Calculated properties

According to r2SCAN, with faces that PET-OMat relaxed and DFT didn't, Li2ZrN2 (space group P-3m1) has a formation energy of a 5 nm particle, from slabs that a learned potential alone relaxed of -1.246 eV per atom.
According to PET-MAD corrected by r2SCAN+U, by classical dynamics, Sr4CoNbO8 (space group Cmmm) (remark: an upper limit) has a log10 of O's tracer diffusion coefficient (or its upper limit) at 1200 K with 2% of its sites empty, in dynamics under a potential corrected by DFT of -8.43 cm²/s and a log ionic conductivity of O (or its upper limit) at 1200 K with 2% of its sites empty of -3.04 log₁₀ of S/cm.
According to GGA-PBE, NiPt2Zn (space group P4/mmm) has a density of 15.26 g/cm³, an energy above competing phases of 18 meV/atom, a cohesive energy of 4.54 eV/atom and a states at Fermi level of 0.85 per eV per atom.
At the r2SCAN+rVV10 level, TlInCl6 (space group C2) shows a theoretical band gap of 2.81 eV.
According to r²SCAN, ordered Ba0.5Sr0.5Cu2 (space group P6/mmm) has a formation energy of -0.01 eV/atom.
At the GGA-PBE level, CaBi2 (space group Cmcm) shows a density of 8.06 g/cm³, an energy above competing phases of -23 meV/atom, a cohesive energy of 2.87 eV/atom and a states at Fermi level of 0.34 per eV per atom.
According to r2SCAN+rVV10, half-Heusler MgPdSb (space group F-43m) has a density of 6.80 g/cm³, an energy above competing phases of -48 meV/atom, a cohesive energy of 3.67 eV/atom and a states at Fermi level of 0.40 per eV per atom.
Experimentally, MnSb2O6 (P-31m) has a volume of 12.16 Å³/atom (298 K, diffraction). According to r2SCAN+U, rosiaite-type MnSb2O6 has a volume of 12.2 Å³/atom.
At the PBEsol level, m-HfO2 with 2 N and 1 O atoms added (configuration 378580) shows an energy from the start of 0.06 eV.
At the r²SCAN level, RbKGeF6 (space group F-43m) shows a formation energy of -2.99 eV/atom.
At the HSE level, RbGeI3 (space group P212121) shows a theoretical band gap of 2.80 eV.
According to r2SCAN+rVV10, KCl3 (space group C2/m) has a net magnetic moment of 0.00 μB/atom.
At the HSE level, CeRhAs (space group Pnma) shows a theoretical least direct gap of 0.61 eV.
At the r²SCAN level, K2MgBr4 (space group I4/mmm) shows a formation energy of -1.85 eV/atom.
At the r²SCAN level, Si: the Si(001) surface with 1 Cl and 2 Ge added, structure 68d152 shows an energy from the start of -1.53 eV.
According to r²SCAN, the (111) face of cubic Laves phase NaPt2 has a surface energy of 1.27 J/m2.
At the GGA-PBE level, Pt2Pb (space group Fd-3m) shows a formation energy of -0.14 eV/atom.
In the lab, CaMgSi (Pnma) shows a volume of 22.68 Å³/atom (100 K, diffraction). At the r²SCAN level, CaMgSi (space group Pnma) shows a volume of 22.7 Å³/atom.
According to GGA-PBE, Ta-segregated (10-12) TB in Ru has a work of separation of 5.51 J/m², an embrittling potency of -0.186 eV per solute, a segregation energy of the least bound solute of -0.665 eV and a boundary expansion of 0.530 Å.
According to r²SCAN, Pr3Pd6Ga2 (space group Fmm2) has a volume of 20.3 Å³/atom.
Experimentally, Al2SiO5 (P-1) has a formation enthalpy of -2594.3 kJ/mol, or -3.361 eV/atom (kyanite, 298 K). According to r²SCAN, kyanite (Al2SiO5) (space group P-1) has a formation energy of -3.21 eV/atom.
At the r²SCAN level, Hg4SF6 (space group P42/nmc) shows a volume of 16.7 Å³/atom.
According to r²SCAN, H in an interstitial position (H_i) in Rh2BeSi (space group Fm-3m) has a binding energy of one added H atom of -1.89 eV, a volume that one added H atom takes up of 4.4 Å³ and a change of the cell's net moment with one H atom added of 0.00 μB.
According to r²SCAN, TcPt3B (space group P3m1) has a density of 17.10 g/cm³, an energy above competing phases of 185 meV/atom, a cohesive energy of 5.98 eV/atom and a states at Fermi level of 0.70 per eV per atom.